Calculated properties

crystal	symmetry	system	method	remark	result	experiment
ZrIrNiSn	R3m	+2.4% uniaxial strain along [11-20]	PBEsol+DMFT	-	calculated bandgap 0.00 eV	-
CaAu5Si2	Immm	-0.5% uniaxial strain along [010]	rMS-RPBEl	-	DOS within ~0.2 eV of EF 0.308 states/eV per atom	-
Li2MnZrSe4	P2/m	no spin	DFT-r2SCAN	-	DOS within ~0.4 eV of EF 0.772 states/eV per atom; total energy relative to the ferromagnetically initialized calculation 2681 meV per Mn atom	-
CoAgAl	P3m1	-	DFT-PBEsol	-	DOS within ~0.2 eV of EF 0.693 states/eV per atom; spin polarization near the Fermi level -46.11 %; shear modulus (VRH average) 46.43 GPa; VRH Young's modulus 124.4 GPa; elastic stiffness coefficient c11 199.3 GPa; elastic stiffness coefficient c12 111.0 GPa	-
Co3AgCu4	Cm	-	DFT-PBEsol	-	volume per atom 11.8 Å3/atom	-
La4SiO8	C2/m	-	DFT-HSE06	-	calculated Eg^dir 4.260 eV	-
Ta2O5 (tantalum pentoxide)	P-1	on the lattice of V2O5	rVV10	doubtful	harmonic average of the effective mass of holes over crystal directions 1.784 mₑ	-
TaNb2WC4	R3m	on the lattice of ZrNb2WC4	PET-OMAD-S (machine-learned potential)	-	shear modulus (VRH average) 133.7 GPa; VRH Young's modulus 344.0 GPa; elastic stiffness coefficient c11 439.2 GPa; elastic stiffness coefficient c12 176.1 GPa; elastic stiffness coefficient c13 192.2 GPa; elastic stiffness coefficient c33 410.8 GPa	-
Ca4Mg2As2BiSb	Cm	-	PBEsol+D3	-	me* 0.29 mₑ	-
B2 PtAl	-	-	DFT-r2SCAN	-	lattice constant a 3.066 Å; ρ_calc 12.80 g/cm³; mean NN distance 2.655 Å	PtAl (P213): density = 12.8 g/cm³ (X-ray)
trigonal barium disilicide	P-3m1	-	DFT-HSE06	-	DOS within ~0.2 eV of EF 0.205 states/eV per atom; avg. Fermi velocity vF 6.731 10⁵ m/s	-
InGaSSe	-	sheet, +0.75% biaxial strain in its plane	DFT-PBEsol	-	ionisation energy 5.49 eV	-
Sc3CoIn2	P4/mmm	at 15 GPa	PBEsol+SOC	doubtful	largest local spin magnetic moment μ_spin 0.472 μ_B	-
MgO (magnesium oxide)	R3m	-	DFT-PBEsol	-	volume per atom 11.9 Å3/atom	MgO (Fm-3m): volume = 9.31 Å³/atom (296 K, diffraction)
V2AgO6	P-1	-	DFT-PBEsol	-	volume per atom 13.3 Å3/atom	-
beta-molybdenum monoboride	Cmcm	-0.8% uniaxial strain along [010]	DFT-PBEsol	doubtful: the k-mesh, or the interpolation on it, may be too coarse	DOS within ~0.2 eV of EF 0.449 states/eV per atom; avg. Fermi velocity vF 5.728 10⁵ m/s	-